Crystal, Space group, experimental value, Functional, Volume per atom [A^3/atom]
B6P5N, "P-62m, #189", -, GFN1-xTB (tight binding), 15
cubic antiperovskite Ca3GeO, Pm-3m, volume 21.14 Å³/atom (diffraction), MACE-MPA-0+D3(BJ) (machine-learned potential), 21
InGaAsP, P1, -, r2SCAN, 25
Ti5Se4, "I4/m, #87", -, r2SCAN, 18
SrCaZnS3, "Cmcm, #63", -, SevenNet-0 (machine-learned potential), 24
germanium disulphide-II, -, volume 22.88 Å³/atom (diffraction), r2SCAN, 24
MgAu7Al2, I4/mmm, -, r2SCAN, 18
ordered YGa1.5Al1.5, "R-3m, #166", -, MACE-MPA-0 (machine-learned potential), 20
Al4Se3S3, Cm, -, r²SCAN+rVV10, 21
Sc2Ni3Ge2, "Cm, #8", -, MACE-MPA-0 (machine-learned potential), 15
Y3ZnGa2, "P-3m1, #164", -, PET-MAD-S 1.6 (machine-learned potential), 23
Sc3PdGaSn, "I4/mmm, #139", -, r2SCAN, 20